DFT results

According to PET-OMat-S (machine-learned potential), Fe<sub>8</sub>MnNi (P3m1, trigonal) has a lowest optical phonon at the zone centre (negative if imaginary) of 56.12 cm⁻¹.
According to PBEsol+U+D4, Mg<sub>2</sub>SrUO<sub>6</sub> (R-3, rhombohedral) has a bulk modulus of 126 GPa.
According to DFT (r2SCAN), Zr<sub>3</sub>V (Cmcm, orthorhombic) (on the lattice of Nb3V) has a density of states within about 0.2 eV of the Fermi level of 1.162 states/eV per atom.
According to DFT (r2SCAN), CsCl-type VRu (+2.4% uniaxial strain along [111]) has a calculated band gap of 0.0 eV. In the lab, unstrained VRu (CsCl type, Pm-3m) shows a band gap of 0 eV (a metal, no gap).
According to DFT-PBEsol, CrWCo<sub>10</sub> (Cm, monoclinic) (remark: doubtful) has an energy of formation of 0.0 eV per atom.
According to DFT-PBEsol, MnRu<sub>3</sub>Al<sub>2</sub> (P4/mmm, tetragonal) (remark: not the ground state; without LO-TO splitting) has a top optical phonon of 346 cm⁻¹.
According to DFT-PBEsol, VPt<sub>7</sub> (Fm-3m, cubic) (at 4 GPa) (remark: doubtful) has a net moment of 0.1 μB per atom.
According to MACE-MPA-0 (machine-learned potential), AuGaO<sub>2</sub> (P6<sub>3</sub>/mmc, hexagonal) (on the lattice of AgGaO2) has a lowest optical phonon at the zone centre (negative if imaginary) of 50.37 cm⁻¹.
According to DFT-PBEsol, Ta<sub>2</sub>VCo<sub>3</sub> (P6<sub>3</sub>/mmc, hexagonal) has a density of states within about 0.4 eV of the Fermi level of 1.158 states/eV per atom.
At the MACE-MPA-0 (machine-learned potential) level, Au<sub>4</sub>Ag<sub>4</sub>Ge (I4/mmm, tetragonal) shows an energy of formation of 0.0 eV per atom.
According to DFT-PBEsol, Zn<sub>2</sub>TiO<sub>4</sub> (zinc orthotitanate) (P4<sub>3</sub>22, tetragonal) (-0.75% biaxial strain in the (001) plane) has an energy relative to the unstrained cell of 0.780 meV/atom and a mean in-plane stress, positive in tension of -1.426 GPa.
According to vdW-DF-cx, LuInCl<sub>6</sub> (C2/c, monoclinic) (remark: doubtful) has a hole mass (harmonic mean over directions) of 1.329 m_e.
According to MS-B86bl, K<sub>2</sub>CaPbI<sub>6</sub> (Fm-3m, cubic) (remark: doubtful) has a hole mass (harmonic mean over directions) of 1.174 m_e.
At the DFT-PBEsol level, La<sub>3</sub>Au<sub>2</sub>Sn<sub>4</sub> (C2/m, monoclinic) shows a volume of 27 Å³ per atom.
According to optPBE-vdW, Pt<sub>2</sub>NiAgAl<sub>6</sub> (P3m1, trigonal) has a calculated band gap of 0.0 eV.
At the DFT (r2SCAN) level, scheelite-type lutetium orthovanadate (+2% uniaxial strain along [110]) shows a lattice constant c of 10.95 Å, a density of 7.006 g/cm³, a mean distance to the nearest neighbour of 1.826 Å, a shortest distance from Lu to its first shell of neighbours of 2.305 Å, a longest distance from Lu to its first shell of neighbours of 2.346 Å and a mean transverse strain of -0.694 %. Experimentally, LuVO4 (zircon-type, I41/amd) has a density of 6.266 g/cm³ (single crystal, 296 K, X-ray density, single-crystal X-ray diffraction).
At the DFT-PBEsol level, Al<sub>2</sub>F<sub>3</sub> (C2/m, monoclinic) shows a density of states within about 0.2 eV of the Fermi level of 0.062 states/eV per atom.
According to hybrid DFT (HSE06), Nb<sub>2</sub>TaIrO<sub>8</sub> (Imm2, orthorhombic) has a calculated band gap of 0.0 eV.
According to SOGGA, NaCuMnTeSe (P3m1) has a net moment of 1.0 μB per atom.
At the DFT-PBEsol level, ZrGeSiN₄ (Imma) (+1% (001) biaxial strain, out-of-plane dimension fixed) shows an energy relative to the unstrained cell of 3.595 meV/atom and a mean in-plane stress, positive in tension of 5.393 GPa.
According to DFT (r2SCAN), Ni<sub>4</sub>Cu<sub>3</sub> (I4/mmm, tetragonal) (+1.5% biaxial strain in the (001) plane) has a strain normal to the (001) plane of -2.004 %.
According to DFT (r2SCAN), PtNiCu<sub>3</sub>Al<sub>5</sub> (Cm, monoclinic) has a mean distance from the Pt site to its 11 nearest neighbours of 2.626 Å.
According to HSE06+D3, Xe (xenon) (P6<sub>3</sub>/mmc, hexagonal) (-3.6% biaxial strain in the (0001) plane, other dimensions held) has a calculated band gap of 7.4 eV. As measured, unstrained Xe (solid, Fm-3m) has a band gap of 9.27 eV.
At the DFT (r2SCAN) level, NbNi<sub>2</sub> (Fd-3m, cubic) (+1.6% biaxial strain in the (001) plane) shows a volume of 13 Å³ per atom.
At the hybrid DFT (HSE06) level, L12 Ni<sub>3</sub>In (+4.5% shear strain between [001] and [110]) shows a calculated band gap of 0.0 eV. As measured, unstrained Ni3In (P63/mmc) has a band gap of 0 eV (a metal, no gap).
At the DFT (r2SCAN) level, SrMnSb2 (P4/nmm) (+0.75% biaxial strain in the (001) plane) shows a largest spin moment on one atom of 4.274 μB, an energy relative to the unstrained cell of 0.975 meV/atom and a mean in-plane stress, positive in tension of 0.739 GPa. When unstrained SrMnSb2 (orthorhombic Pnma) is measured, the ordered moment is 4 μB (single crystal, for Mn, 80 K, single-crystal neutron diffraction).
At the MACE-MPA-0 (machine-learned potential) level, Pd3Co3Ni (I4mm) (remark: without LO-TO splitting) shows a top optical phonon of 227 cm⁻¹.
At the PET-OMat-S (machine-learned potential) level, MnRhPdGa (F-43m, cubic) (remark: doubtful: the cell is unstable against strain in DFT) shows an elastic constant C11 of 152.0 GPa, an elastic constant C12 of 155.8 GPa and an elastic constant C44 of 90.25 GPa.
At the DFT (r2SCAN) level, B2 cobalt monosilicide (+1.6% uniaxial strain along [001]) shows a volume of 11 Å³ per atom.
According to DFT-PBEsol, CaLaNi<sub>4</sub>As<sub>4</sub> (P4/mmm, tetragonal) has a calculated band gap of 0.0 eV.
At the PET-OMat-S (machine-learned potential) level, TiNi<sub>6</sub>Si (P4/mmm, tetragonal) (remark: without LO-TO splitting) shows a top optical phonon of 307 cm⁻¹.
According to r²SCAN+SOC, Nb8Ga (I4/mmm) has an energy of formation of -0.1 eV per atom.